| Formula | Symmetry | measured | Method | Enthalpy of formation [eV atom⁻¹] |
|---|---|---|---|---|
| BaMgC<sub>2</sub>O<sub>6</sub> | R-3 | BaMgC2O6 (R-3c): formation enthalpy -2351 kJ/mol (298.15 K, temperature dependence of the solubility product) | r²SCAN | -2.33 |
| MnK<sub>2</sub>Si<sub>4</sub>O<sub>10</sub> | P-1 | - | r2SCAN+U | -2.87 |
| Mg2HfRh4Ga | P4/mmm | - | r²SCAN | -0.84 |
| Ti<sub>3</sub>Li<sub>2</sub>S<sub>6</sub> | C2/m | - | r²SCAN | -1.61 |